Computed values

| compound | space group | functional | volume per atom [Å³ per atom] | experimental value |
|---|---|---|---|---|
| TiS | P-6m2 | GGA-PBEsol | 14 | TiS (R-3m): volume 14.86 Å³/atom (diffraction) |
| Mg3Au | P-3c1 | PET-OMat-S (machine-learned potential) | 20 | volume 19.73 Å³/atom (diffraction) |